Y3SnSb4 (#221) / LDA / electronic density of states near the Fermi level (within about 0.4 eV): 0.344 states/eV per atom
Ca3MgCu2 (#123), -1% (100) biaxial strain / r2SCAN+D3(BJ) / volume: 24.0 A^3/atom
barium triselenide (#12) / PBEsol / enthalpy of formation: -1.03 eV per atom
In2Ga2BAs5 (I-4m2), +1.5% uniaxial strain along [110] / GFN1-xTB (tight binding) / E(ε) − E(0): 0.639 meV atom⁻¹ / σ (uniaxial, tension positive): 0.634 GPa
SrGe2Br6 (#12) / vdW-DF-C09 / lowest zone-center optical phonon frequency (negative if imaginary): 13.02 cm-1
MnGaSn (I4mm), +0.5% biaxial strain in the (001) plane / PBEsol+DMFT / calculated energy gap: 0.00 eV
Ca3LaFe4C4 (#107), -1.5% (100) biaxial strain / HSE06 / lowest zone-center optical phonon frequency (negative if imaginary): 89.52 cm-1
Li2TlAsI6 (#148) / PBEsol / volume: 35.8 A^3/atom
Sn2C3Si3 (Cmm2) / HSE06 / electronic density of states near the Fermi level (within about 0.2 eV): 0.246 states/eV per atom
IrAl2 (#71) / LDA / volume: 13.6 A^3/atom
InGaAl2P4 (Pmm2) / PBEsol / lowest zone-center optical phonon frequency (negative if imaginary): 72.51 cm-1 / isotropic average of the lattice thermal conductivity tensor at 300 K: 28.48 W/(m K) / isotopically pure lattice thermal conductivity κ_pure at 300 K, averaged over x, y and z: 28.71 W/(m K)
BaSrAuSb (#216) / MS2 / m_e*: 0.16 m0
La2InGaO6 (#148) / LDA / calculated energy gap: 3.58 eV
TaAu (#129) / r2SCAN+rVV10 / calculated energy gap: 0.00 eV
BeZn2S2Se (#119) / r2SCAN / calculated energy gap: 2.97 eV
CdSb2 (#96) / r2SCAN+D3(BJ) / volume: 35.3 A^3/atom
AlGa3Se6 (#8) / PBEsol / static dielectric constant ε_0: 8.6
W2Se3Te (#44) / r2SCAN+rVV10 / volume: 22.0 A^3/atom
MgLaNi2As2 (#164) / r2SCAN / lattice parameter a: 4.125 Å / unit cell dimension c: 7.053 Å / density: 6.877 g/cm³ / average nearest-neighbor distance: 2.566 Å
AuO (P42/mmc) / PBEsol (remark: without LO-TO splitting) / highest Γ-point phonon frequency: 433 cm-1
ScAlN2 (#129) / LDA / enthalpy of formation: -1.86 eV per atom
AgMnO2 (#12), +1% (100) biaxial strain / HSE06 (remark: not the ground state) / volume: 12.8 A^3/atom
Hf2SnS3Se3 (#156) / rVV10 / volume: 24.5 A^3/atom
strontium dicarbide (#136) / vdW-DF-cx (remark: without LO-TO splitting) / highest Γ-point phonon frequency: 1870 cm-1 [experimental value: SrC2 (I4/mmm): highest zone-centre phonon 1847 cm⁻¹ (powder, Raman)]
Cd3Hg2Se5 (R3m) / Stillinger-Weber (force field) / lowest zone-center optical phonon frequency (negative if imaginary): 31.48 cm-1
Rb2SrPb2Se4 (C2/m) / PET-MAD-S 1.6 (machine-learned potential) / enthalpy of formation: -1.27 eV per atom
Zn3CdO4 (#221) / vdW-DF3-opt2 / calculated energy gap: 0.00 eV [experimental value: Zn3CdO4 (alloy, P63mc): band gap 2.46 eV (film, near-band-edge luminescence)]
MgPbSe2 (P-3m1) / PET-OMAD-S (machine-learned potential) / incompressibility: 54 GPa
La3YCo4 (#44) / PBEsol / magnetic moment per atom: 0.25 μ_B/atom
Li2SrI4 (C2/m) / PET-OMat-S (machine-learned potential) / incompressibility: 10 GPa
In3GaSe2S2 (#160), under 4.5 GPa pressure / r2SCAN+rVV10 / volume: 24.0 A^3/atom
ε-bismuth(III) oxide (#56), -3% (100) biaxial strain / HSE06 / volume: 19.1 A^3/atom [experimental value: unstrained Bi2O3 (Pccn): volume 17.62 Å³/atom (293 K, diffraction)]